Computed values

V4HfTiO10 (space group Amm2), neutral O vacancy (next to 2 Ti and 2 V), 48-atom cell by WC => total magnetic moment per cell 24 μB, largest single-site spin moment (m_max) 1.830 μB
FeCu2Al4 (space group R-3m), (0001) surface, 13.2 Å film by PBEsol => net magnetization 0.10 μB per atom
PbSnTe2 (space group Amm2), two-dimensional crystal, 1 monolayer by LDA => direction-averaged hole mass mh (harmonic mean) 0.086 m0
Mg12PtIn3 (space group P4/mmm), Sn_In (site 2 of 2), substituted fraction x = 1/6 by revTPSS (remark: doubtful: it includes the strain energy of another functional's geometry) => ΔE_sub -0.33 eV
W2S3Te (space group C2/m) by BEEF-vdW => direction-averaged hole mass mh (harmonic mean) 0.841 m0
TaRh3 (space group P63/mmc), (0001) facet, 6.6 Å thin film by HSE06 => density of states within about 0.2 eV of the Fermi energy 0.630 states/eV per atom
CuHgSI (space group Pna21), (100) facet, 10.6 Å thin film by r2SCAN+SOC => electron affinity χ 3.92 eV
Pt5Ag4 (space group I4/mmm), (110) facet, 12.0 Å thin film by r²SCAN => surface energy γ 1.45 J/m2
Ru2Si (space group Pnma), (010) facet, 8.0 Å thin film by HSE06 => calculated Eg 0.00 eV
wurtz-stannite Ag2CdSiS4, Bi_Si, substituted fraction x = 1/4 by r²SCAN => calculated largest spacing between adjacent energy levels near the Fermi level 1.272 eV, calculated energy gap between occupied and unoccupied states 0.213 eV [measured: undoped Ag2CdSiS4 (Pmn21): band gap = 2.56 eV (powder, diffuse reflectance)]
PtAgCu2 (space group R-3m), (11-20) facet, 5.4 Å thin film by BEEF-vdW (remark: doubtful: it includes the strain energy of another functional's geometry) => surface energy γ 1.36 J/m2
Pt2AuAg3 (space group P-3m1), (0001) facet, 21.2 Å thin film by r²SCAN (remark: doubtful) => density of states within about 0.2 eV of the Fermi energy 0.331 states/eV per atom
dihafnium sulfide (space group P-3m1), Mo_Hf, substituted fraction x = 1/18 by HSE06 => ΔE_sub 2.62 eV
Al2TeSe4 (space group I4/m), Cl_Se, substituted fraction x = 1/16 by M08-HX => calculated largest spacing between adjacent energy levels near the Fermi level 3.765 eV, calculated energy gap between occupied and unoccupied states 3.765 eV, total magnetic moment per cell 1 μB, largest single-site spin moment (m_max) 0.605 μB
platinum pernitride (space group Pa-3), Lu_Pt, substituted fraction x = 1/8 by PET-OMat-S (machine-learned potential) => ΔE_sub -2.66 eV
MgSnPAs (space group I212121), In_Mg, substituted fraction x = 1/10 by LDA (remark: doubtful: it includes the strain energy of another functional's geometry) => ΔE_sub 1.37 eV
V5Cr4Ni (space group P4/mmm), (101) facet, 11.3 Å thin film by HISS => calculated Eg 0.00 eV
Fe6Ga2B (space group P31m), Sn_Ga, substituted fraction x = 1/6 by HISS => density of states within about 0.4 eV of the Fermi energy 0.257 states/eV per atom, spin polarisation near the Fermi level 0.31 %, total magnetic moment per cell 49.11 μB, largest single-site spin moment (m_max) 3.086 μB
ZnMoF6 (space group C2/m), two-dimensional crystal, 1 monolayer by rVV10 => heat of formation -2.39 eV/atom
La2Zn4GaAl3 (space group P-4m2) by BLYP => density of states within about 0.4 eV of the Fermi energy 0.332 states/eV per atom
Sc2Pd2Sn (space group P4/mbm) by r²SCAN => unit-cell parameter a 7.554 angstrom, unit cell dimension c 3.315 angstrom, crystallographic density Dx 7.399 g/cm^3, average nearest-neighbor distance 2.774 angstrom, mean separation ⟨d⟩ between tin and its 14 closest neighbors 3.185 angstrom
Ru4IrRh3Co2 (space group C2) by PET-OMat-S (machine-learned potential) => arithmetic mean of the Voigt and Reuss shear moduli 155.1 GPa, isotropic Young's modulus in the Voigt–Reuss–Hill (VRH) scheme 386.5 GPa, maximum phonon frequency at Γ (simulation cell) 229.8 cm⁻¹, ΔE_mix vs. Immm Ru2Rh2Co and Immm Ru2Ir2Co -3.581 meV per atom, ν (Hill average) 0.246, aggregate compressional wave velocity VP 6.012 km/s
Y8As4PSe3 (space group R-3m), O_i^×, vs. pure elements, 32 atoms/cell by LDA (remark: doubtful: it includes the strain energy of another functional's geometry) => energy of formation -3.55 eV
CdSnS2 (space group P63mc), (11-20) surface, 6.0 Å film by LDA => calculated Eg 1.75 eV